Simulation summary

According to DFT (r2SCAN), Sc3TeS (space group P21/m) has a V/N of 21.2 Å³ per atom.
According to DFT (r2SCAN), ordered Sr0.875Ca0.125RhTeO6 (space group C2) has a V/N of 13.9 Å³ per atom.
According to r2SCAN+rVV10, Ho2CaTe2Se2 (space group P2/m) has a V/N of 30.9 Å³ per atom.
In the lab, Ir3Ti (Pm-3m) shows a volume of 14.21 Å³/atom (diffraction). According to DFT (r2SCAN), L12 Ir3Ti (space group Pm-3m) has a V/N of 14.3 Å³ per atom.
According to DFT (r2SCAN), Pt2Cu7 (space group Fmmm) has a V/N of 12.4 Å³ per atom.
According to HSEsol, Nb7NiBa8O28 (space group Cm) has a V/N of 19.7 Å³ per atom.
At the r2SCAN+rVV10 level, Fe3Ta4 (space group P6/mmm) shows a V/N of 14.8 Å³ per atom.
At the DFT (r2SCAN) level, Pd21Nd2As6 (space group Fm-3m) shows a V/N of 16.6 Å³ per atom.
According to DFT (r2SCAN), Nb8CrPr7O32 (space group C2) has a V/N of 13.3 Å³ per atom.
Experiment gives ZnK4As2 (R-3m) a volume of 36.67 Å³/atom (293 K, diffraction). At the r2SCANh level, ZnK4As2 (space group R-3m) shows a V/N of 36.4 Å³ per atom.
According to DFT (r2SCAN), Co13Pt3 (space group P-6m2) has a V/N of 11.7 Å³ per atom.
At the r2SCAN+rVV10 level, CdKRb3Cl6 (space group R-3c) shows a V/N of 30.1 Å³ per atom.
According to DFT (r2SCAN), MgSiAsP (space group I212121) has a V/N of 22.1 Å³ per atom.
According to DFT-PBEsol, CrScC2 (space group Pnma) has a V/N of 10.1 Å³ per atom.
At the r2SCAN+U level, VZr15O32 (space group P1) shows a V/N of 11.7 Å³ per atom.
According to r2SCAN+rVV10, InZnFe6N2 (space group C2/m) has a V/N of 11.5 Å³ per atom.
According to r2SCAN+rVV10, ordered MgTe0.75S0.25 (space group P-43m) has a V/N of 30.3 Å³ per atom.
At the DFT (r2SCAN) level, CrSI (space group Pmmn) shows a V/N of 26.9 Å³ per atom.
According to DFT-PBEsol, InBiO2 (space group P63/mmc) has a V/N of 16.6 Å³ per atom.
According to hybrid DFT (HSE06), Th2C2Te (space group C2/m) has a V/N of 21.7 Å³ per atom.
According to DFT (r2SCAN), Tl3NaSe4 (space group P4/mcc) has a V/N of 27.9 Å³ per atom.
At the DFT (r2SCAN) level, In2Sc6O (space group Fm-3m) shows a V/N of 20.1 Å³ per atom.
At the DFT (r2SCAN) level, GaRh3Mg2 (space group Cmmm) shows a V/N of 14.2 Å³ per atom.
According to DFT (r2SCAN), HfTiN2 (space group C2/m) has a V/N of 10.7 Å³ per atom.